Simulation summary

Ir1 O4 Pt1 in Cmmm, #65; r2SCAN-L; volume per atom: 11.1 A^3/atom
alpha-rhombohedral boron, -2.4% biaxial strain parallel to (0001); PBEsol; volume per atom: 6.8 A^3/atom; vs measured: unstrained B (R-3m): volume 7.32 Å³/atom (diffraction)
Al1 Cu1 Pd1 Zn1 in F-43m, #216; LDA; volume per atom: 13.0 A^3/atom
As2 Ga5 N3 in R3m, #160, -2% biaxial strain parallel to (10-10); PBEsol0; volume per atom: 14.7 A^3/atom